Calculated properties

trigonal YScO₃ (space group P3m1) by HSEsol => computed minimum direct band gap 5.707 eV
rhombohedral InAl₃O₆ (space group R3), with the lattice vectors of InGa₃O₆ by PBEsol => computed minimum direct band gap 3.024 eV
orthorhombic Ge₂N₂O (space group Cmc2₁), (001) biaxial strain, ε = +0.8% by HSE06@PBE => computed minimum direct band gap 4.295 eV
cubic Si₃As₄ (space group P4̄3m), with the lattice vectors of Ge₃As₄ by PBE0 => computed minimum direct band gap 1.886 eV
orthorhombic CuInSSe (space group I2₁2₁2₁), -4.5% biaxial (001) strain at constant perpendicular cell length by PBE+D3 => computed minimum direct band gap 0.180 eV [experimental value: unstrained CuInSSe (I-42d): band gap 1.25 eV (powder, diffuse reflectance)]
BP, atomically thin sheet by PW91 => computed minimum direct band gap 0.906 eV
monoclinic InSbSeTe₂ (space group Cm), with the lattice vectors of BiSbSeTe₂ by HSE06 (remark: doubtful: the step to a band edge, which was taken from another method's bands, may not hold here) => computed minimum direct band gap 0.646 eV
monoclinic SnSi₄ (space group C2/m) by HSE06@PBE => computed minimum direct band gap 1.062 eV
rhombohedral Ge₇Si₃ (space group R3m), under an applied pressure of 0.5 GPa by PBE0 => computed minimum direct band gap 1.680 eV
rhombohedral KBe₂BO₃F₂ (space group R32), under an applied pressure of 10 GPa by HSE06@PBE => computed minimum direct band gap 10.22 eV [experimental value: KBe2BO3F2 (R32) at ambient pressure: optical gap 8.43 eV (UV absorption edge)]
SnSi3Ge4 (space group P-43m), -1% biaxial strain in the (001) plane by HSE06@PBE => computed minimum direct band gap 0.684 eV
hexagonal ZnS (space group P6₃/mmc) by HSE06 => computed minimum direct band gap 2.930 eV [experimental value: ZnS (cubic, F-43m): band gap 3.8 eV (single crystal)]
tetragonal GaAlAs₂ (space group P4̄m2), (001) biaxial strain, ε = -3% by HSE06@PBE => computed minimum direct band gap 2.115 eV
monoclinic Mg₂Cd₂CaZnS₆ (space group Cm) by PBEsol => computed minimum direct band gap 2.071 eV
Sb4Se3S3 (space group Pmn21) by optB88-vdW => computed minimum direct band gap 0.949 eV [experimental value: Sb4Se3S3 (alloy, Pnma): band gap 1.33 eV (nanostructure, optical absorption)]
rock-salt NaCl (space group Fm-3m), on the lattice of AgCl by GW (G0W0@PBE) => computed minimum direct band gap 8.271 eV [experimental value: unstrained NaCl (Fm-3m): band gap 8.6 eV (298 K)]
hexagonal SnO₂ (space group P6₃/mmc) by r2SCANh => computed minimum direct band gap 3.325 eV [experimental value: SnO2 (P42/mnm): band gap 3.5 eV (n-type electrode)]
trigonal Li₂ZrF₆ by GW (G0W0@PBE) => computed minimum direct band gap 10.94 eV
hexagonal WMoO₄ (space group P6̄m2), under uniaxial strain of -1% in the [11̄00] direction by PBE+D3(BJ) => computed minimum direct band gap 1.219 eV
InGaSe₂, atomically thin sheet, with the lattice vectors of InGaS₂ by HSE03 => computed minimum direct band gap 2.562 eV
rhombohedral NaInClI (space group R3m), under an applied pressure of 2 GPa by PBE => computed minimum direct band gap 2.537 eV
YAl3N4 (space group C2/m) by PBEsol => computed minimum direct band gap 1.801 eV
trigonal B₃AsSb₂ (space group P3m1) by HSEsol => computed minimum direct band gap 1.127 eV
tetragonal SrCaZr₂O₆ (space group P4/mmm) by revPBE => computed minimum direct band gap 3.628 eV
rhombohedral TlAsF₆ (space group R3̄) by r²SCAN => computed minimum direct band gap 5.549 eV
WMoS2Se2 (space group P-6m2), +2% biaxial strain in the (0001) plane by GFN1-xTB (tight binding) (remark: doubtful: it relaxed to a cell whose proportions differ from the given one's by over 8%) => computed minimum direct band gap 0.355 eV [experimental value: WMoS2Se2 (alloy, P63/mmc): optical gap 1.74 eV (nanostructure, UV-Vis absorbance)]
tetragonal MgGeO₂ (space group P4/nmm) by WC => computed minimum direct band gap 0.944 eV
cubic Cs₄ZnCl₆ (space group Im3̄m), under uniaxial strain of -1.5% in the [001] direction by PBE => computed minimum direct band gap 4.121 eV
monoclinic SnSSe (space group P2₁/m), (100) biaxial strain, ε = -0.8% by B3PW91 => computed minimum direct band gap 1.968 eV
trigonal Al₂PSb (space group P3m1), under uniaxial strain of -1% in the [112̄0] direction by PBEsol => computed minimum direct band gap 0.188 eV
wurtzite GaN (space group P63mc) by LDA => computed minimum direct band gap 2.012 eV [experimental value: band gap 3.44 eV (hexagonal, 298 K)]
orthorhombic Ga₂InP₂As (space group Imm2), under uniaxial strain of -0.8% in the [100] direction by r²SCAN => computed minimum direct band gap 1.204 eV